According to r²SCAN+U, TaMn$_{7}$Na$_{32}$O$_{32}$ (space group P1, #1) (remark: the magnetic order is undecided) has a magnetization M of 0.31 μB/atom.
At the DFT-r2SCAN level, the neutral nitrogen vacancy ($\mathrm{V_{N}}$) in TiCaN$_{2}$ (space group P4/nmm, #129) (N-rich regime) shows a formation enthalpy of 2.70 eV.
According to DFT-r2SCAN, ordered Sc$_{1.5}$In$_{0.5}$N (space group P6$_{3}$/mmc, #194) has a γ (most stable face and termination) of 1.03 J m⁻² and a Φ (lowest-energy face, lowest-energy termination) of 4.38 eV.
At the r²SCAN+rVV10 level, TaIn$_{15}$Ag$_{16}$Te$_{24}$Se$_{8}$ (space group P1, #1) shows a cell volume per atom of 31.8 Å³/atom.
At the r²SCAN+rVV10 level, the (21-31) face of Ga$_{3}$Cu$_{2}$Y (space group P6/mmm, #191) shows a workfunction of 4.27 eV.
According to DFT-r2SCAN, CaB$_{2}$C$_{6}$ (space group P6/mmm, #191) has a modulus of rigidity (G) of 82 GPa and an E of 206 GPa.
According to DFT-r2SCAN, Ga$_{2}$Cr$_{3}$VC$_{2}$ (space group P3m1, #156) has a B$_{0}$ of 159 GPa.
According to optB86b-vdW, HoO$_{4}$N (space group Aem2, #39) has a mass density of 5.49 g/cc and an energy relative to the most stable decomposition products of 29 meV/atom.
At the r²SCAN+rVV10 level, Al$_{3}$CuSc$_{3}$Ge$_{2}$ (space group P-62m, #189) shows a theoretical bandgap energy of 0.00 eV.
At the DFT-r2SCAN level, the (111) face of beta-yttrium disilicate (space group C2/m, #12) shows a specific surface energy of 1.34 J m⁻².
According to DFT-r2SCAN, Er2Rh9B6 (space group P6/mmm) (remark: 4f levels left out) has a theoretical bandgap energy of 0.00 eV.
According to DFT-HSE06, Y16Hf15GeO56 (space group R-3m) has a theoretical bandgap energy of 4.83 eV.
According to DFT-r2SCAN, the (010) surface of Cu2CdSiTeS3 (space group Cm) has a ΔE$_{ads}$ of undissociated H$_{2}$ at the r²SCAN level of -0.07 eV.
At the DFT-r2SCAN level, Y$_{3}$MoP$_{4}$O$_{16}$ (space group P1, #1) shows a cell volume per atom of 11.4 Å³/atom.
According to r²SCANh, CrBaF$_{5}$ (space group P2$_{1}$2$_{1}$2$_{1}$, #19) has an E$_{f}$ of -3.72 eV per atom.
At the DFT-r2SCAN level, PdZrAs (space group Pmmn, #59) shows a modulus of rigidity (G) of 61 GPa and an E of 162 GPa.
According to r²SCAN+U, PdCd$_{15}$Cu$_{32}$O$_{64}$ (space group P1, #1) (remark: the magnetic order is undecided) has a magnetization M of 0.02 μB/atom.
At the DFT-r2SCAN level, Ta$_{4}$LaNa$_{3}$O$_{12}$F$_{2}$ (space group R-3m, #166) shows a modulus of rigidity (G) of 97 GPa and an E of 238 GPa.
According to DFT-r2SCAN, L21 AlMnFe$_{2}$ (spin-paired calculation) has an E$_{f}$ of 0.31 eV per atom.
At the r²SCAN+rVV10 level, the (110) face of 3C-gallium phosphide shows an EA (semi-local DFT) of 3.75 eV and a semilocal IP of 5.50 eV. In experiments on it, the electron affinity is 3.74 eV ((110) face, photoemission ionisation energy less the band gap) and the ionisation energy is 5.95 eV ((110) face).
According to DFT-r2SCAN, ZrBaTe$_{3}$ (space group Pnma, #62) has a modulus of rigidity (G) of 19 GPa and an E of 48 GPa.
According to DFT-r2SCAN, NbScSi (space group P4/nmm, #129) has a mean energy for a set of vacant lattice sites of 2.59 eV.
According to DFT-r2SCAN, BaO$_{3}$ (space group Aea2, #41) has an E$_{f}$ of -1.47 eV per atom.
According to DFT-r2SCAN, Al$_{2}$BaSi$_{2}$ (space group I4/mmm, #139) has a magnetization M of 0.00 μB/atom.